First-principles data

Task: estimate the PBE+D3(BJ) result for niobium titanium sulfide (NbTiS4) (P-3m1).
Answer: volume 18.1 Å³ per atom

Q: What does GGA-PBE give for ordered Ta0.5Nb0.5P (P3m1)?
A: The volume is 19.6 Å³ per atom.

Task: estimate the GGA-PBE result for barium tin titanium oxide (Ba2SnTiO6) (P4/mmm).
Answer: volume 13.9 Å³ per atom

Measurements on CaAl2 (Fd-3m) find a volume of 21.49 Å³/atom (diffraction).
Task: estimate the LAK result for C15 CaAl2 (Fd-3m).
Answer: volume 21.1 Å³ per atom

Q: What does PET-OMat-S (machine-learned potential) give for ordered Nb0.75Ta0.25O2 (Cmmm)?
A: The volume is 12.2 Å³ per atom.

Q: What does GGA-PBEsol give for VCd2Ge (P4/mmm)?
A: The volume is 17.5 Å³ per atom.

Q: What does r2SCAN+D3(BJ) give for WHfSe2Te2 (P-6m2)?
A: The volume is 24.8 Å³ per atom.

Q: What does optB88-vdW give for Hg2SeTe (R3m)?
A: The volume is 34.3 Å³ per atom.

Experimentally, HgTe (F-43m) has a volume of 33.70 Å³/atom (diffraction).
Q: What does GGA-PBE give for cinnabar-type mercury(II) telluride (remark: doubtful)?
A: The volume is 33.7 Å³ per atom.

Q: What does PET-MAD-S 1.6+D3(BJ) (machine-learned potential) give for WSSe (P-6m2)?
A: The volume is 19.3 Å³ per atom.

Task: estimate the GGA-PBEsol result for BaSrZr2O6 (P4/mmm) (remark: doubtful).
Answer: volume 14.3 Å³ per atom

Task: estimate the GGA-PBEsol result for Li2InSn (Fm-3m) (at 4 GPa).
Answer: volume 17.5 Å³ per atom

Q: What does SevenNet-0 (machine-learned potential) give for ordered Sn0.5Ge0.5Se0.5S1.5 (P1) ([001] axis strained uniaxially by -1%)?
A: The volume is 28.7 Å³ per atom.

Task: estimate the GGA-PBEsol result for InGaAlP3 (Imm2).
Answer: volume 21.9 Å³ per atom

As measured, unstrained Ti (P63/mmc) has a volume of 17.66 Å³/atom (diffraction).
Task: estimate the DFT-LDA result for omega-titanium ((11-20) biaxial strain, ε = -0.8%).
Answer: volume 15.7 Å³ per atom

Q: What does GGA-PBEsol give for ordered HgS0.5Se0.5 (Cm)?
A: The volume is 27.3 Å³ per atom.

Task: estimate the revTPSS result for WTeO6 (P4mm).
Answer: volume 13.9 Å³ per atom

Q: What does PET-OMat-S (machine-learned potential) give for MoSeO4 (P2/m) (at p = 5 GPa)?
A: The volume is 11.7 Å³ per atom.

Q: What does PET-OMAD-S (machine-learned potential) give for MgGeC2N4 (C2/m)?
A: The volume is 12.0 Å³ per atom.

When LiZn (Fd-3m) is measured, the volume is 15.14 Å³/atom (diffraction).
Task: estimate the PET-OMat-S (machine-learned potential) result for LiZn intermetallic (Fd-3m).
Answer: volume 14.6 Å³ per atom

Q: What does SevenNet-l3i5 (machine-learned potential) give for PbVO2Se (P4/mmm)?
A: The volume is 16.2 Å³ per atom.

Experimentally, unstrained ZnCO3 (R-3c) has a volume of 9.39 Å³/atom (diffraction).
Task: estimate the WC result for smithsonite (zinc(II) carbonate) (R-3c) ((0001) biaxial strain, ε = +0.5%).
Answer: volume 9.3 Å³ per atom

Q: What does GGA-PBEsol give for Ba2CdO3 (C2/c)?
A: The volume is 18.8 Å³ per atom.

Measurements on BaHgGeSe4 (Ama2) find a volume of 29.65 Å³/atom (153 K, diffraction).
Task: estimate the r²SCAN result for BaHgGeSe4 (Ama2).
Answer: volume 30.7 Å³ per atom